DFT results

| compound | symmetry | method | atomic volume [A^3/atom] | experiment |
|---|---|---|---|---|
| SrI$_2$ | Fm$\bar{3}$m, cubic | r²SCAN | 43.4 | SrI2 (Pbca): volume = 41.45 Å³/atom (diffraction) |